crystal; space group; case; functional; remark; result; measured
cubic perovskite potassium metaniobate; -; -1.6% uniaxial strain along [111]; MACE-MPA-0 (machine-learned potential); -; V/N 13.3 A^3/atom; unstrained KNbO3 (P4mm): volume = 12.98 Å³/atom (diffraction)
W4PI; P4mm; -; DFT-LDA; doubtful; electronic DOS in a window of about ±0.2 eV centered on the Fermi energy 0.602 states/eV per atom; -
InAl3P2As2; #6; +0.8% biaxial strain in the (001) plane; HSE06 hybrid DFT; -; calculated direct gap E_g,dir 1.865 eV; -
LiAgGeS3; #4; -; r2SCAN+D3(BJ); -; harmonic average of the effective mass of holes over crystal directions 1.627 mₑ; -